Calculated properties

## BaPb₂ (P3̄m1, no. 164)
r2SCAN+rVV10 results
mean atomic volume: 37.1 Å3/atom

## MoTcRh₂ (Pmm2, no. 25)
r2SCAN results
mean atomic volume: 14.1 Å3/atom

## NaH2S(SeH) (Cc)
rev-vdW-DF2 results
mean atomic volume: 18.4 Å3/atom

## Li3GaAl2O6 (C2/m)
r2SCAN results
mean atomic volume: 8.3 Å3/atom

## Li6SiAs (P4/mmm)
r2SCAN+rVV10 results
mean atomic volume: 14.4 Å3/atom

## As₄SeS₄ (C2/c, no. 15)
r2SCAN results
mean atomic volume: 28.1 Å3/atom

## Co3Cu2Be2Al2 (I4/mmm)
PBEsol results
mean atomic volume: 10.3 Å3/atom

## CuMg4AsS3 (P3m1)
HSE06 results
mean atomic volume: 21.9 Å3/atom

## Cd(NO3)Br (Pna21)
r2SCAN+rVV10 results
mean atomic volume: 16.8 Å3/atom

## Y₂SnC (P6₃/mmc, no. 194)
r2SCAN+rVV10 results
mean atomic volume: 22.3 Å3/atom

## CaPtGe (P6₃/mmc, no. 194)
PBEsol results
mean atomic volume: 19.9 Å3/atom
experiment: CaPtGe (Pnma): volume 19.59 Å³/atom (diffraction)

## Rb2InSn3O8 (R-3m)
r2SCAN results
mean atomic volume: 17.8 Å3/atom